| compound | symmetry | case | functional | remark | result | lab value |
|---|---|---|---|---|---|---|
| Na₂CdSnO₄ | I-4, no. 82 | - | PBEsol | - | electron effective mass 0.32 m0 | - |
| BCl | P4₂/nmc, no. 137 | at 1 GPa | rVV10 | - | V/N 20 Å³/atom | BCl (P42/nmc) at ambient pressure: volume 22.29 Å³/atom (diffraction) |
| VAu | P4/nmm | at 4 GPa | LDA (VWN) | - | calculated energy band gap 0.0 eV | - |
| LiScSe₂ | P-3m1, no. 164 | - | PET-OMAD-S (machine-learned potential) | - | formation energy from the elements -1.6 eV per atom | - |
| base-centered orthorhombic (BCO) NiTi | - | -1.5% biaxial strain in the (001) plane | r2SCAN | without LO-TO splitting | highest Γ-point phonon frequency 264 cm-1 | - |
| Cd₃ZnSTe₃ | P3m1, no. 156 | - | PBEsol | - | Voigt–Reuss–Hill shear modulus 16.11 GPa; Hill Young's modulus EH 43.31 GPa; elastic stiffness c11 67.95 GPa; elastic stiffness c12 36.42 GPa; elastic stiffness c13 31.18 GPa | - |
| ZnScTlSSe3 | P1 | - | mBJ | - | electron effective mass 0.66 m0 | - |
| LiHf₂Ti | P4/mmm, no. 123 | - | HISS | - | lowest Γ-point phonon frequency excluding acoustic modes (imaginary reported as negative) 87.83 cm-1 | - |